magnesite (magnesium carbonate) (space group R3̄c, #167) by MACE-MPA-0 (machine-learned potential) -> volume per atom 9.7 Å^3/atom [measured: volume = 9.29 Å³/atom (diffraction)]
Pb₃SSe₂ (space group C2/m, #12), +1.2% equibiaxial strain in (001) by DFT-PBEsol (remark: doubtful: it relaxed to a cell whose proportions differ from the given one's by over 8%) -> calculated smallest valence-to-conduction band gap at the same k-point 0.188 eV
Sn2SSe (space group Pmn21) by rev-vdW-DF2 -> volume per atom 26.1 Å^3/atom
boron nitride (BN) (space group Fmm2, #42), uniaxial ε_[100] = +2.4%, ε_⊥ = 0 by r²SCAN+rVV10 -> harmonic mean of the directional hole effective masses 0.940 m_0, strain energy 13.81 meV per atom, applied uniaxial stress (σ > 0 for tension) 20.78 GPa